HSE run on tetragonal Bi2ClLuO4 (space group P4/mmm, #123) finished: magnetic moment = 0.0 μB/atom
HSE run on cubic Br6NaRb2Y (space group Fm-3m, #225) finished: calculated least direct gap = 5.39 eV
r²SCAN run on La2PdPtGe6 (space group P4mm) finished: magnetic moment = 0.0 μB/atom
r²SCAN run on tetragonal Ca5Ir2N6 (space group I4/mmm, #139) finished: density = 5.51 g/cm³, energy above competing phases = 27 meV/atom, cohesive energy = 4.85 eV/atom, states at Fermi level = 0.30 per eV per atom
r²SCAN run on orthorhombic AlCa2LiSi2 (space group Pmc2_1, #26) finished: density = 2.26 g/cm³, energy above competing phases = -46 meV/atom, cohesive energy = 3.63 eV/atom, states at Fermi level = 0.06 per eV per atom
HSEsol run on AgCuB2S4 (space group P2221) finished: calculated band gap = 2.7 eV
r²SCAN run on MgGe2F6 (space group C2/c) finished: shear modulus = 6.3 GPa, Young's modulus = 16.1 GPa
r2SCAN+U+rVV10 run on monoclinic Br12Mn2Pd3Rb2 (space group P2_1/m, #11) finished: formation energy = -1.0 eV/atom
GGA-PBE run on tetragonal H11La3Li2Rb4 (space group I4mm, #107) finished: magnetic moment = 0.0 μB/atom
r²SCAN run on TbN (space group Fm-3m) (remark: 4f moments left out) finished: magnetic moment = 0.0 μB/atom [experiment: saturation moment per atom 4.25 μB (low-temperature saturation moment)]
r²SCAN run on trigonal C4MoNbTiV (space group P3m1, #156) finished: density = 6.90 g/cm³, energy above competing phases = 68 meV/atom, cohesive energy = 7.03 eV/atom, states at Fermi level = 0.31 per eV per atom
r²SCAN run on orthorhombic CsO2Sc (space group Cmce, #64) finished: volume = 22 Å³/atom